crystal & symmetry & functional & cell volume per atom [A^3/atom] & experimental value \\
\hline
Ge$_{2}$Ga$_{2}$Te$_{5}$ & #164 & rev-vdW-DF2 & 27.1 & - \\
AlGaN$_{2}$ & #156 & DFT (PBE) & 11.2 & - \\
Hg$_{5}$SSe$_{4}$ & #160 & SCAN & 28.4 & - \\
In$_{2}$Li$_{3}$ & #166 & PET-OMat-S (machine-learned potential) & 19.0 & volume 19.18 Å³/atom (diffraction) \\